Calculated properties

Within DFT-HSE06, spinel N4Si3 (with r2SCAN cell and atomic positions) is found to have a calculated band gap of 4.76 eV. In experiments on it, the band gap is 4.8 eV (cubic spinel, powder, soft X-ray absorption and emission spectroscopy). Within HSEsol, Na2ZnGe2S6 (Cc) is found to have a calculated band gap of 3.47 eV. Measurements on it find a band gap of 3.25 eV. FeGeH6O6 (P1, No. 1) was studied in DFT-r2SCAN, where its calculated band gap equals 1.12 eV. rhombohedral Bi2Te3 (R-3m, No. 166) (lattice parameters and atomic positions from r2SCAN+rVV10) was studied in r2SCAN0, where its calculated band gap equals 1.55 eV. Experiment gives it a band gap of 0.21 eV. Within r2SCAN+D4, Ba2BiFeS5 (Pnma, No. 62) is found to have a calculated band gap of 1.34 eV. In the lab, it shows a band gap of 1.28 eV (orthorhombic Pnma, powder, UV-vis-NIR absorption). Within LAK, Bi2CdS4 (C2/m) (on the r2SCAN+rVV10 structure) is found to have a calculated band gap of 1.99 eV. Within HSEsol, 2-MnP4 is found to have a calculated band gap of 1.56 eV. Experiment gives MnP4 (monoclinic 8-layer (8L), C2/c) a band gap of 0.28 eV (single crystal, thermal gap, twice the resistivity activation energy, resistivity vs temperature). Within PBE0, Cs2SnI6 (Fm-3m) is found to have a calculated band gap of 1.84 eV. Within DD-r2SCANH with spin-orbit coupling, wurtzstannite CdCu2GeS4 (with r2SCAN cell and atomic positions) is found to have a calculated band gap of 1.68 eV. When CdCu2GeS4 (Pmn21) is measured, the band gap is 2.05 eV (orthorhombic wurtzite-like, quoted from earlier experiment). Within revPBE, BN (F-43m, No. 216) is found to have a calculated band gap of 4.47 eV. In the lab, BN (F-43m) shows a band gap of 6.2 eV (cubic, indirect). zircon DyO4V (with r2SCAN cell and atomic positions) was studied in CAM-B3LYP (remark: 4f levels left out), where its calculated band gap equals 7.63 eV. In experiments on it, the band gap is 3.65 eV (powder, diffuse reflectance). F3Ga (R-3c, No. 167) (with r2SCAN cell and atomic positions) was studied in G0W0 from r2SCAN, where its calculated band gap equals 10.17 eV. In the lab, it shows a band gap of 9.8 eV.